Simulation summary

- CaCo2Ga9 [P6/mmm]: r2SCAN atomic volume 16.7 Å^3/atom
- MoO2 [Pbcn]: r2SCAN atomic volume 10.8 Å^3/atom [lab value: MoO2 (P21/c): volume = 10.83 Å³/atom (diffraction)]